Computed values

## monoclinic V$_{5}$Ti (C2/m, No. 12)
MACE-MPA-0 (machine-learned potential) results
formation energy: 0.04 eV/atom

## PbLa2TiO6 (P21/c)
GGA-PBEsol results
formation energy: -2.88 eV/atom

## orthorhombic ScNi (Cmcm, No. 63)
r²SCAN results
formation energy: -0.46 eV/atom
experiment: ScNi (Pm-3m): formation enthalpy -89.3 kJ/mol (give or take 0.024, by direct synthesis calorimetry)

## BaSr2CaS4 (P2/m)
r²SCAN results
formation energy: -2.43 eV/atom

## orthorhombic scandium vanadate (Cmcm, No. 63)
r2SCAN+rVV10 results
formation energy: -3.16 eV/atom

## trigonal InZn$_{3}$LaCa (P3m1, No. 156)
HSE results
formation energy: -0.40 eV/atom

## rhombohedral Cu$_{2}$CoCa (R3m, No. 160)
SOGGA results
formation energy: 0.18 eV/atom

## Mg4AuCu (I422)
r2SCAN+SOC results
formation energy: -0.30 eV/atom

## In2Al2N3As (P-4m2)
r²SCAN results
formation energy: -0.60 eV/atom

## trigonal ordered HfSSe$_{0.5}$Te$_{0.5}$ (P3m1, No. 156)
rVV10 results
formation energy: -1.34 eV/atom

## NbNiCu2 (P4mm)
r2SCAN+rVV10 results
formation energy: 0.00 eV/atom

## monoclinic ordered Al$_{2}$Se$_{0.5}$S$_{2.5}$ (Cm, No. 8)
DFT-LDA results
remark: doubtful: it includes the strain energy of another functional's geometry
formation energy: -1.13 eV/atom

## monoclinic Pt$_{7}$PdGe$_{2}$ (Cm, No. 8)
r2SCAN+rVV10 results
formation energy: -0.24 eV/atom

## trigonal SnHf$_{2}$S$_{2}$Se$_{4}$ (P3m1, No. 156)
MS1 results
remark: doubtful: it includes the strain energy of another functional's geometry
formation energy: -1.06 eV/atom

## rhombohedral ordered ZnS$_{0.8}$Te$_{0.2}$ (R3m, No. 160)
r2SCAN+D4 results
remark: doubtful: it includes the strain energy of another functional's geometry
formation energy: -0.88 eV/atom

## Ba3La (Cmmm)
r2SCAN+SOC results
formation energy: 0.13 eV/atom

## hexagonal Zn$_{2}$Zr (P-62m, No. 189)
HSE results
formation energy: -0.29 eV/atom
experiment: Zn2Zr (Fd-3m): formation enthalpy -148 kJ/mol (298 K)

## tetragonal MoWZr (I4mm, No. 107)
RPA@r2SCAN results
formation energy: 0.01 eV/atom

## monoclinic ordered In$_{0.5}$Ga$_{0.5}$Y$_{2}$Sb$_{3}$ (Cm, No. 8)
MACE-MPA-0 (machine-learned potential) results
formation energy: -0.53 eV/atom

## orthorhombic Al$_{4}$Cu$_{3}$W (Cmmm, No. 65)
vdW-DF3-opt1 results
remark: doubtful: it includes the strain energy of another functional's geometry
formation energy: -0.14 eV/atom

## monoclinic Zr$_{3}$SnSeTe$_{7}$ (Pm, No. 6)
r²SCAN results
remark: doubtful: it includes the strain energy of another functional's geometry
formation energy: -0.87 eV/atom

## rhombohedral ZnNaSH (R-3m, No. 166)
HSE results
formation energy: -0.71 eV/atom

## monoclinic RbC$_{2}$O$_{2}$ (C2/m, No. 12)
OFR2 results
remark: doubtful: it relaxed to a cell whose proportions differ from the given one's by over 8%
formation energy: -1.04 eV/atom

## tetragonal AgZn$_{5}$Si (P4/mmm, No. 123)
r²SCAN results
formation energy: 0.08 eV/atom